In experiments on unstrained CoPt3 (Pm-3m), the ordered moment is 1.64 μB (for Co, polarized neutron diffraction). When monoclinic CoPt₃ (space group C2/m) (+2.4% biaxial strain in the (001) plane) is calculated with r²SCAN, the average DOS within approximately ±0.2 eV of the Fermi level is 0.909 states/eV per atom, the Fermi-surface average of v_F is 3.801 10⁵ m/s, the spin polarization near E_F is -39.64 %, the maximum site-projected spin moment is 2.266 μ_B, the E_strain is 15.82 meV/atom and the average in-plane normal stress (+ tensile, − compressive) is 7.160 GPa.
We ran PBEsol+DMFT on tetragonal MgCoGe (space group P4/nmm) and found that its maximum dynamically screened moment of a d shell in the paramagnetic state is 0.164 μ_B, its max. instantaneous d moment is 1.371 μ_B and its mass enhancement factor is 1.288.
We ran GGA-PBEsol on MgZnSn2Se3Te (space group Cm) and found that its compression modulus is 27 GPa.
We ran GGA-PBEsol on orthorhombic Eu₂Rh₄AsP₃ (space group Amm2) and found that its lowest q = 0 optical phonon frequency ν_opt (minus sign if imaginary) is 97.70 cm^-1.
When orthorhombic Y₂Ru₂Zn (space group Immm) is calculated with r2SCAN-L, the average DOS within approximately ±0.2 eV of the Fermi level is 0.858 states/eV per atom.
Experimentally, ZnO2 (Pa-3) has a band gap of 4.5 eV (nanostructure, optical measurement). When cubic ZnO₂ (zinc peroxide) (space group Pa3̄) is calculated with HSE, the computed electronic band gap is 4.45 eV.
When HgMg3SeTe3 (space group P3m1) is calculated with HSE, the computed lowest direct bandgap is 1.392 eV.
Experiment gives LuPd (Pm-3m) a volume of 19.91 Å³/atom (diffraction). We ran GGA-PBEsol on CsCl-type LuPd (space group Pm-3m) and found that its average volume per atom is 19.5 A^3/atom.
We ran PET-MAD-S 1.6 (machine-learned potential) on cubic Sc₂Rh₆B (space group Fm3̄m) and found that its Hill shear modulus is 78.53 GPa, its Hill-averaged Young's modulus is 208.6 GPa, its single-crystal elastic constant C11 is 293.0 GPa, its single-crystal elastic constant C12 is 157.4 GPa, its single-crystal elastic constant C44 is 86.63 GPa and its Poisson's ratio (Hill) is 0.328.
When TaGaSeCl4 (space group C2) (-1% uniaxial strain along [100]) is calculated with M05-2X, the computed electronic band gap is 4.78 eV.
When tetragonal Ba₂Y₂LiAg₃ (space group I4mm) (-1.5% uniaxial strain along [001]) is calculated with GGA-PBEsol (remark: without LO-TO splitting), the highest optical phonon frequency at Γ is 297 cm^-1.
We ran r2SCAN+rVV10 on rhombohedral RuCu₄ (space group R3̄m) and found that its formation energy from the elements is 0.14 eV/atom.
When L12 PtPd₃ (-2% biaxial strain in the (001) plane) is calculated with PET-OMat-S (machine-learned potential) (remark: without LO-TO splitting), the highest optical phonon frequency at Γ is 216 cm^-1.
We ran HSE on tetragonal ScSnTe (space group P4/nmm) (-1% biaxial strain in the (001) plane) and found that its average DOS within approximately ±0.2 eV of the Fermi level is 0.344 states/eV per atom, its E_strain is 2.753 meV/atom and its average in-plane normal stress (+ tensile, − compressive) is -1.787 GPa.
We ran GGA-PBEsol on Al5P2As2Sb (space group Imm2) and found that its lowest q = 0 optical phonon frequency ν_opt (minus sign if imaginary) is 57.67 cm^-1.
We ran HSE on GeTa3C3Sn (space group Amm2) and found that its average volume per atom is 16.7 A^3/atom.
When Cd2SeTe (space group P3m1) is calculated with r²SCAN, the lowest q = 0 optical phonon frequency ν_opt (minus sign if imaginary) is 19.38 cm^-1, the average κ_L at 300 K is 3.672 W/m-K, the lattice thermal conductivity perpendicular to the c axis at 300 K is 3.972 W/m-K and the mean κ_lat of the monoisotopic crystal at T = 300 K is 3.715 W/m-K.
We ran GGA-PBEsol on orthorhombic CsHO (space group Cmc2₁) (+1.5% biaxial strain in the (001) plane) and found that its average volume per atom is 17.7 A^3/atom.
When BaCaCuIn (space group R3m) is calculated with r²SCAN, the bulk resistivity × MFP, basal plane is 24.35 10⁻¹⁶ Ω m² and the product of resistivity and electron mean free path along the c direction is 32.99 10⁻¹⁶ Ω m².
When trigonal Bi₄As₂Se₃ (space group P3̄m1) is calculated with rVV10 (remark: doubtful: the gap is so narrow that the bands may be crossed or inverted), the computed electronic band gap is 0.08 eV.
When rocksaline MgMoN₂ (+0.8% biaxial strain in the (11-20) plane) is calculated with HSE03, the computed lowest direct bandgap is 2.155 eV.
When VTaNbC3 (space group P-3m1) (on the lattice of TiTaNbC3) is calculated with GGA-PBEsol, the average DOS within approximately ±0.4 eV of the Fermi level is 0.435 states/eV per atom.
We ran GGA-PBEsol on CuVO3 (space group Cmcm) and found that its average volume per atom is 13.7 A^3/atom.
We ran r²SCAN on tetragonal CsInSe₂ (space group I4̄m2) (remark: without LO-TO splitting) and found that its highest optical phonon frequency at Γ is 217 cm^-1.